Cu2TeF6 (P-31m) / HSE06 / theoretical band gap: 2.36 eV
PtPd5Ta4 (Cmmm, no. 65) / HSE06 / theoretical band gap: 0.00 eV
Al2GaN3 (P4/nmm, no. 129) / r²SCAN / theoretical band gap: 2.99 eV [lab value: Al2GaN3 (alloy, P63mc): band gap 4.87 eV (film, optical transmittance and reflectance)]
Ti3C2N (P-3m1, no. 164) / AM05 / theoretical band gap: 0.00 eV
AlInNi2Pd2Ti2 (P-4m2, no. 115) / HSE06 / theoretical band gap: 0.00 eV
BiCuS2 (Pnma, no. 62), -1.6% uniaxial strain parallel to [001] / GGA-PBEsol / theoretical band gap: 0.39 eV [lab value: unstrained BiCuS2 (Pnma): band gap 1.65 eV (approximate value)]
Ga2In2BAs5 (I-4m2, no. 119) / LAK / theoretical band gap: 0.51 eV
GeSb2Se2Te2 (R-3m), -2% biaxial strain in the (10-10) plane / GGA-PBEsol / theoretical band gap: 0.00 eV
Sn2YLa (Amm2, no. 38) / GGA-PBEsol / theoretical band gap: 0.00 eV
sanmartinite (zinc tungsten oxide), +2% uniaxial strain parallel to [010] / DD-RSH-CAM / theoretical band gap: 5.69 eV
SnZn2GeP4 (I-4, no. 82) / MS-B86bl / theoretical band gap: 1.39 eV
SnSrS3 (C2/m, no. 12) / vdW-DF-cx / theoretical band gap: 0.29 eV